{"formula": "B2 MgLa", "sg": "Pm-3m", "xc": "GGA-PBEsol", "density of states within about 0.2 eV of the Fermi level [states/eV per atom]": 1.008, "mean Fermi velocity [10⁵ m/s]": 3.741}
{"formula": "CdIrLi2", "sg": "F-43m", "case": "constrained to the Li2IrGa lattice", "xc": "optB86b-vdW", "density of states within about 0.2 eV of the Fermi level [states/eV per atom]": 0.285, "mean Fermi velocity [10⁵ m/s]": 6.202}
{"formula": "HfOs", "sg": "Pm-3m", "case": "biaxially strained by +2% in the (111) plane", "xc": "GGA-PBE", "density of states within about 0.2 eV of the Fermi level [states/eV per atom]": 0.140, "energy relative to the unstrained cell [meV/atom]": 16.25, "mean in-plane stress, positive in tension [GPa]": 7.515}
{"formula": "O6ReW", "sg": "P4/mmm", "case": "biaxially strained by +3% in the (110) plane", "xc": "r²SCAN", "density of states within about 0.2 eV of the Fermi level [states/eV per atom]": 0.178, "energy relative to the unstrained cell [meV/atom]": 31.56, "mean in-plane stress, positive in tension [GPa]": 12.35}
{"formula": "AuPt", "sg": "R-3m", "xc": "r²SCAN", "density of states within about 0.2 eV of the Fermi level [states/eV per atom]": 0.538, "mean Fermi velocity [10⁵ m/s]": 6.930, "shear modulus (Hill average) [GPa]": 46.41, "Young's modulus (Hill average) [GPa]": 129.7, "elastic constant C11 [GPa]": 309.4, "elastic constant C12 [GPa]": 167.9}
{"formula": "CoNi2Cu", "sg": "P2/m", "case": "-3.6% biaxial strain in the (010) plane, other dimensions held", "xc": "GGA-PBE", "density of states within about 0.2 eV of the Fermi level [states/eV per atom]": 1.214, "mean Fermi velocity [10⁵ m/s]": 2.452, "spin polarisation near the Fermi level [%]": -70.62, "largest spin moment on one atom [μB]": 1.548}
{"formula": "L12 Pd3Ti", "sg": "Pm-3m", "xc": "r²SCAN", "remark": "doubtful", "density of states within about 0.2 eV of the Fermi level [states/eV per atom]": 0.315}
{"formula": "δ′-Ti2N", "sg": "I41/amd", "case": "at 5 GPa", "xc": "GGA-PBEsol", "density of states within about 0.2 eV of the Fermi level [states/eV per atom]": 0.419}
{"formula": "Hf2CSi", "sg": "R-3m", "case": "at 8 GPa", "xc": "optB88-vdW", "density of states within about 0.2 eV of the Fermi level [states/eV per atom]": 0.318}
{"formula": "La2MnFeO6", "sg": "R-3", "case": "+2% uniaxial strain along [0001]", "xc": "GGA-PBE", "remark": "not the ground state", "density of states within about 0.2 eV of the Fermi level [states/eV per atom]": 0.279, "spin polarisation near the Fermi level [%]": -99.94, "largest spin moment on one atom [μB]": 3.552}
{"formula": "C5HfTa2V2", "sg": "Immm", "case": "biaxially strained by +1.6% in the (010) plane", "xc": "r²SCAN", "remark": "doubtful: the k-mesh, or the interpolation on it, may be too coarse", "density of states within about 0.2 eV of the Fermi level [states/eV per atom]": 0.371}
{"formula": "W9Zr", "sg": "P-6m2", "xc": "AM05", "density of states within about 0.2 eV of the Fermi level [states/eV per atom]": 1.025}
{"formula": "CdS2Sn", "sg": "Pmm2", "case": "constrained to the PbSnS2 lattice", "xc": "LAK", "density of states within about 0.2 eV of the Fermi level [states/eV per atom]": 0.113}
{"formula": "Ge2NiPd", "sg": "Pmn2_1", "xc": "DFT-LDA", "density of states within about 0.2 eV of the Fermi level [states/eV per atom]": 0.332}
{"formula": "Co4NbTi", "sg": "F-43m", "xc": "GGA-PBE", "density of states within about 0.2 eV of the Fermi level [states/eV per atom]": 1.474, "spin polarisation near the Fermi level [%]": -9.24, "largest spin moment on one atom [μB]": 0.373}
{"formula": "WC-type tungsten mononitride", "case": "uniaxial ε_[11-20] = +1.5%, ε_⊥ = 0", "xc": "GGA-PBE", "density of states within about 0.2 eV of the Fermi level [states/eV per atom]": 0.527, "mean Fermi velocity [10⁵ m/s]": 6.859, "energy relative to the unstrained cell [meV/atom]": 4.440, "uniaxial stress, positive in tension [GPa]": 9.002}
{"formula": "Ti3GaN4", "sg": "Pm-3m", "xc": "rSCAN", "density of states within about 0.2 eV of the Fermi level [states/eV per atom]": 0.430}
{"formula": "ordered TiS1.5Se0.5", "sg": "P3m1", "xc": "r2SCAN+rVV10", "remark": "doubtful", "density of states within about 0.2 eV of the Fermi level [states/eV per atom]": 0.189}
{"formula": "AsFe2Li2P", "sg": "P4mm", "case": "uniaxial ε_[001] = -2.25%, ε_⊥ = 0", "xc": "GGA-PBE", "density of states within about 0.2 eV of the Fermi level [states/eV per atom]": 0.562}
{"formula": "Ni2PdPtSi4", "sg": "Pm", "case": "biaxially strained by -0.8% in the (001) plane", "xc": "GGA-PBEsol", "density of states within about 0.2 eV of the Fermi level [states/eV per atom]": 0.263, "energy relative to the unstrained cell [meV/atom]": 1.594, "mean in-plane stress, positive in tension [GPa]": -2.383}
{"formula": "2H-metallic silver", "xc": "GGA-PBE", "density of states within about 0.2 eV of the Fermi level [states/eV per atom]": 0.283, "mean Fermi velocity [10⁵ m/s]": 13.52}
{"formula": "PdRh", "sg": "P4/mmm", "case": "[110] axis strained uniaxially by -3.6%", "xc": "rVV10", "density of states within about 0.2 eV of the Fermi level [states/eV per atom]": 1.835, "mean Fermi velocity [10⁵ m/s]": 3.402}
{"formula": "PbGe9", "sg": "Imm2", "xc": "GGA-PBEsol", "remark": "doubtful", "density of states within about 0.2 eV of the Fermi level [states/eV per atom]": 0.061}
{"formula": "MoS2", "case": "sheet", "xc": "DFT-LDA", "density of states within about 0.2 eV of the Fermi level [states/eV per atom]": 0.427}
{"formula": "TaRhCo2", "sg": "P4/mmm", "case": "-0.75% biaxial strain in the (100) plane", "xc": "AM05", "density of states within about 0.2 eV of the Fermi level [states/eV per atom]": 0.849, "mean Fermi velocity [10⁵ m/s]": 3.058}
{"formula": "dipalladium silicide", "sg": "P6_3/mmc", "case": "at 10 GPa", "xc": "GGA-PBE", "density of states within about 0.2 eV of the Fermi level [states/eV per atom]": 0.443}
{"formula": "TiTaSiGe", "sg": "Pmm2", "case": "+1.6% biaxial strain in the (010) plane, other dimensions held", "xc": "GGA-PBE", "density of states within about 0.2 eV of the Fermi level [states/eV per atom]": 0.516}
{"formula": "Cu2Sc", "sg": "I4/mmm", "case": "at 2.5 GPa", "xc": "GGA-PBEsol", "density of states within about 0.2 eV of the Fermi level [states/eV per atom]": 0.384, "mean Fermi velocity [10⁵ m/s]": 5.036, "melting point [K]": 1169, "expt.": "Cu2Sc (I4/mmm) at ambient pressure: melting point = 1263 K"}
{"formula": "S6VY", "case": "nanosheet", "xc": "DFT-LDA", "remark": "not the ground state; doubtful", "density of states within about 0.2 eV of the Fermi level [states/eV per atom]": 0.314}
{"formula": "Ga3Pt2", "sg": "P-3m1", "xc": "r²SCAN", "density of states within about 0.2 eV of the Fermi level [states/eV per atom]": 0.229, "melting point [K]": 1045}
{"formula": "Ag2CeGa2", "sg": "I4/mmm", "xc": "DFT-LDA", "remark": "doubtful", "density of states within about 0.2 eV of the Fermi level [states/eV per atom]": 1.608, "spin polarisation near the Fermi level [%]": 53.26}
{"formula": "MoO6Re", "sg": "P4mm", "case": "uniaxial ε_[100] = +3%, ε_⊥ = 0", "xc": "DFT-LDA", "density of states within about 0.2 eV of the Fermi level [states/eV per atom]": 0.165}